Calculated properties

Calculations on ScSnO2 [R-3m] with r²SCAN yield a volume of 15 Å³/atom.
Calculations on zinc-blende ZnS [No. 216] with HSE06 yield a volume of 20 Å³/atom. Experiment gives it a volume of 19.78 Å³/atom (diffraction).
With r²SCAN+rVV10, we obtain for RhAsSe [No. 148] a volume of 18 Å³/atom.
Calculations on Hf2CdCaO6 [No. 146] with r²SCAN yield a volume of 13 Å³/atom.
Calculations on V9S16 [No. 6] with r²SCAN yield a volume of 18 Å³/atom.
With r²SCAN, we obtain for NiCo2Nb3Si3 [No. 62] a volume of 13 Å³/atom.
Calculations on La2RuAl3 [P63/mmc] with r²SCAN yield a volume of 21 Å³/atom.
With r²SCAN+rVV10, we obtain for MnSn3O8 [P2/c] a volume of 11 Å³/atom.
Calculations on Nb2Ge [No. 62] with PBEsol yield a volume of 17 Å³/atom.
Calculations on Cs3BAs2 [No. 15] with r²SCAN+rVV10 yield a volume of 38 Å³/atom.
Calculations on PtMg [No. 221] with r²SCAN yield a volume of 15 Å³/atom.
With r²SCAN, we obtain for nickel monotelluride [No. 160] a volume of 19 Å³/atom. In experiments on NiTe (P63/mmc), the volume is 18.15 Å³/atom (diffraction).
With r²SCAN, we obtain for Ti9Zn2CdHgN8 [No. 160] a volume of 11 Å³/atom.
Calculations on BaGeC2 [Cmcm] with r²SCAN yield a volume of 21 Å³/atom.
Calculations on Pd3Na [No. 194] with r²SCAN yield a volume of 16 Å³/atom.
Calculations on Co2TiScSi2 [No. 11] with r²SCAN yield a volume of 14 Å³/atom.